First-principles data

According to DFT (PBEsol), In2GeSiO7 (Cm) has a lowest optical phonon at the zone centre (negative if imaginary) of 103.9 cm⁻¹, a mean electronic relative permittivity of 3.744 and a long-wavelength refractive index (mean over directions) of 1.935. According to r2SCAN meta-GGA, ZrHfN2 (No. 123) has a lowest optical phonon at the zone centre (negative if imaginary) of 175.2 cm⁻¹. At the PET-OMAD-S (machine-learned potential) level, ZrTiIr4 (No. 216) shows a lowest optical phonon at the zone centre (negative if imaginary) of -104.2 cm⁻¹. According to PET-OMAD-S (machine-learned potential), In2GaTe3 (No. 164) has a lowest optical phonon at the zone centre (negative if imaginary) of 61.64 cm⁻¹. According to DFT (PBE), Ba3SiSe (Pm-3m) has a lowest optical phonon at the zone centre (negative if imaginary) of -86.04 cm⁻¹. At the PET-OMat-S (machine-learned potential) level, Pt3NiGe2Si2 (Pm) shows a lowest optical phonon at the zone centre (negative if imaginary) of 45.94 cm⁻¹. According to DFT-LDA, AgSbI4 (No. 156) has a lowest optical phonon at the zone centre (negative if imaginary) of 21.48 cm⁻¹. According to PET-OMat-S (machine-learned potential), RbCuGaN2 (No. 115) has a lowest optical phonon at the zone centre (negative if imaginary) of 43.73 cm⁻¹. According to vdW-DF, orthorhombic barium fluoride (No. 62) has a lowest optical phonon at the zone centre (negative if imaginary) of 44.04 cm⁻¹. According to DFT (PBEsol), ZnCdGaIn3O8 (No. 160) has a lowest optical phonon at the zone centre (negative if imaginary) of 80.64 cm⁻¹. At the SevenNet-l3i5+D3(BJ) (machine-learned potential) level, Ge2S3Se (No. 156) shows a lowest optical phonon at the zone centre (negative if imaginary) of 24.22 cm⁻¹. At the DFT (PBEsol) level, cubic sodium selenoantimonate ((001)-plane biaxial strain: +2%, cell clamped out of plane) shows a lowest optical phonon at the zone centre (negative if imaginary) of 51.58 cm⁻¹. At the PET-OMat-S (machine-learned potential) level, Ta2WCo9 (No. 160) shows a lowest optical phonon at the zone centre (negative if imaginary) of 93.97 cm⁻¹. At the DFT (PBEsol) level, WP (P-6m2) shows a lowest optical phonon at the zone centre (negative if imaginary) of 402.7 cm⁻¹. According to MACE-MPA-0 (machine-learned potential), HfIr3Rh3As4 (No. 38) has a lowest optical phonon at the zone centre (negative if imaginary) of 26.01 cm⁻¹. At the MACE-MPA-0 (machine-learned potential) level, La5LuO9 (No. 146) shows a lowest optical phonon at the zone centre (negative if imaginary) of 61.06 cm⁻¹. According to PET-MAD-S 1.6 (machine-learned potential), calcite-type sodium nitrate has a lowest optical phonon at the zone centre (negative if imaginary) of 78.12 cm⁻¹. At the DFT (PBEsol) level, A-type scandium oxide shows a lowest optical phonon at the zone centre (negative if imaginary) of 186.9 cm⁻¹. According to r2SCAN meta-GGA, cubic BaMoO3 has a lowest optical phonon at the zone centre (negative if imaginary) of 145.1 cm⁻¹. According to MACE-MPA-0 (machine-learned potential), Cu3Pb (No. 187) has a lowest optical phonon at the zone centre (negative if imaginary) of 82.78 cm⁻¹. According to PET-OMat-S (machine-learned potential), TaSi3C4 (No. 156) has a lowest optical phonon at the zone centre (negative if imaginary) of 90.95 cm⁻¹. At the PBEsol+D3 level, MgCdZn2O4 (No. 38) shows a lowest optical phonon at the zone centre (negative if imaginary) of 36.77 cm⁻¹. According to rVV10, ScGe2SbTe5 (P3m1) has a lowest optical phonon at the zone centre (negative if imaginary) of 11.24 cm⁻¹. According to PET-OMat-S (machine-learned potential), yttrium orthoaluminate (No. 167) ([0001] axis strained uniaxially by -3.6%) has a lowest optical phonon at the zone centre (negative if imaginary) of 89.59 cm⁻¹. At the DFT (PBEsol) level, In2GaPAs2 (No. 156) shows a lowest optical phonon at the zone centre (negative if imaginary) of 38.47 cm⁻¹. According to PET-OMat-S+D3(BJ) (machine-learned potential), TaNbSb2 (No. 5) has a lowest optical phonon at the zone centre (negative if imaginary) of 62.73 cm⁻¹. At the vdW-DF-cx level, boron nitride (No. 187) (shear strain of +0.75% between the [1-100] and [0001] directions) (remark: doubtful: differences from other cells or methods may come from unequal k-meshes, smearings or other settings) shows a lowest optical phonon at the zone centre (negative if imaginary) of 55.05 cm⁻¹. At the PET-MAD-S 1.6+D3(BJ) (machine-learned potential) level, NaBrF (No. 139) shows a lowest optical phonon at the zone centre (negative if imaginary) of 51.80 cm⁻¹. At the DFT (PBEsol) level, GaAlN2 (P3m1) shows a lowest optical phonon at the zone centre (negative if imaginary) of 181.2 cm⁻¹, a mean electronic relative permittivity of 5.129, a long-wavelength refractive index (mean over directions) of 2.265 and a birefringence (extraordinary less ordinary index) of 0.040. In the lab, Al0.5Ga0.5N (alloy, P63mc) shows an electronic permittivity of 4.4 (film, in the basal plane, infrared ellipsometry). At the PBE+D3(BJ) level, 3R-WS2 (R3m) (+1.6% uniaxial strain along [11-20], other dimensions held) shows a lowest optical phonon at the zone centre (negative if imaginary) of 292.2 cm⁻¹, a mean electronic relative permittivity of 11.83 and a long-wavelength refractive index (mean over directions) of 3.439. Measurements on unstrained WS2 (3R, R3m) find an electronic permittivity of 6.8 (along c, from reflectance at 0.83 um, at liquid-nitrogen temperature). Measurements on unstrained WS2 (P63/mmc) find a refractive index of 3.75 (at 1550 nm, in the basal plane, spectroscopic ellipsometry). At the DFT (PBEsol) level, In3Ag5S4 (Cm) shows a lowest optical phonon at the zone centre (negative if imaginary) of -42.37 cm⁻¹. At the DFT (PBEsol) level, Au4NF (No. 215) (5 GPa) shows a lowest optical phonon at the zone centre (negative if imaginary) of 14.89 cm⁻¹.